Simulation summary

Q: What does rev-vdW-DF2 give for Cu3Ni2 (Immm)?
A: The net moment is 0.1 μB/atom.

Task: estimate the DFT-PBEsol result for nickel (Fm-3m) (+1% equibiaxial strain in (110)).
Answer: net moment 0.6 μB/atom
Measurements on unstrained Ni (fcc, Fm-3m) find a saturation moment per atom of 0.62 μB.

Task: estimate the DFT-HSE06 result for RuSn2TiBa4O12 (R-3m).
Answer: net moment 0.1 μB/atom

Task: estimate the DFT (LDA) result for Fe3MnHf4 (P4/mmm) (pressurized to 4 GPa).
Answer: net moment 0.0 μB/atom

Q: What does DFT-r2SCAN give for Au5AgCo (R3m)?
A: The net moment is 0.3 μB/atom.

Q: What does DFT-HSE06 give for NiPt (P2/m) (+3% uniaxial strain along [001])?
A: The net moment is 0.7 μB/atom.
Experimentally, unstrained Ni0.5Pt0.5 (alloy, Fm-3m) has a saturation moment per atom of 0.22 μB (average moment per atom).

Task: estimate the DFT-HSE06 result for ZnCoCa2O6 (C2/m).
Answer: net moment 0.3 μB/atom

Q: What does DFT-HSE06 give for FeMg2PN4 (Fmm2)?
A: The net moment is 0.0 μB/atom.

Task: estimate the DFT-PBEsol result for PdPtCo6 (P4/mmm) (uniaxial strain ε = +3.6% along [110]).
Answer: net moment 1.4 μB/atom

Task: estimate the DFT-r2SCAN result for Ni2Cu2Zn (R-3m).
Answer: net moment 0.2 μB/atom

Task: estimate the B3LYP result for MnLa2CaO6 (R-3).
Answer: net moment 0.3 μB/atom

Task: estimate the DFT-PBEsol result for Hf4Cr2IrRh (P4/mmm).
Answer: net moment 0.2 μB/atom

Task: estimate the DFT-PBEsol result for Al2CoFe4 (R-3m) (pressurized to 2 GPa).
Answer: net moment 1.1 μB/atom

Q: What does DFT-PBEsol give for Co2UGe2 (I4/mmm) (+1.6% equibiaxial strain in (001))?
A: The net moment is 0.6 μB/atom.

Q: What does DFT-r2SCAN give for Co2Cu2Fe3 (C2/m) (at the lattice parameters of Ru3Cu2Co2)?
A: The net moment is 1.8 μB/atom.

Q: What does DFT-HSE06 give for Cr3Co (Pm-3n)?
A: The net moment is 0.7 μB/atom.

Q: What does DFT-r2SCAN give for double perovskite PtNiLa2O6 (ferromagnetic order)?
A: The net moment is 0.2 μB/atom.

Q: What does r2SCAN-L give for manganese disulfide (Fmm2)?
A: The net moment is 1.0 μB/atom.

Task: estimate the DFT-PBEsol result for BiCeTe (P4/nmm).
Answer: net moment 0.2 μB/atom

Q: What does DFT-HSE06 give for FeV2TeO5 (Cm)?
A: The net moment is 0.6 μB/atom.

Q: What does DFT-r2SCAN give for GaCoU (P-62m) (remark: doubtful)?
A: The net moment is 0.5 μB/atom.
When it is measured, the saturation moment per atom is 0.1867 μB (1.8 K, spontaneous magnetisation along c).

Q: What does r2SCAN+D3(BJ) give for C4H12Br4FeP (F-43m)?
A: The net moment is 0.2 μB/atom.

Task: estimate the DFT-PBEsol result for Mn4FePtNi4 (P4mm).
Answer: net moment 2.0 μB/atom

Task: estimate the DFT-r2SCAN result for Cr3WTi2C6 (C2/m) (-4.5% uniaxial strain along [010], other dimensions held).
Answer: net moment 0.5 μB/atom

Q: What does DFT-PBEsol give for Sn2CoCu4Ag (Pmm2)?
A: The net moment is 0.1 μB/atom.

Task: estimate the vdW-DF result for VZrHfS6 (R3) (at the lattice parameters of HfZrVSe6).
Answer: net moment 0.1 μB/atom

Task: estimate the SOGGA result for CoPu2 (P-62m) (+3.6% equibiaxial strain in (0001)).
Answer: net moment 3.4 μB/atom

Q: What does PBEsol+SOC give for cubic perovskite calcium manganite (remark: not the ground state)?
A: The net moment is 0.6 μB/atom.

Q: What does DFT-HSE06 give for CoTa7 (Im-3m) (at the lattice parameters of V7Co)?
A: The net moment is 0.1 μB/atom.

Task: estimate the DD-r2SCANH result for VTlCsF2Br4 (I-4m2).
Answer: net moment 0.1 μB/atom

Q: What does DFT-HSE06 give for CoMgLi2N2 (R3m) (remark: not the ground state)?
A: The net moment is 0.5 μB/atom.

Task: estimate the DFT-r2SCAN result for γ′-trinickel aluminide (Pm-3m) (uniaxial strain ε = -0.8% along [111]).
Answer: net moment 0.2 μB/atom
Experimentally, unstrained Ni3Al (L12, Pm-3m) has a saturation moment per atom of 0.0575 μB.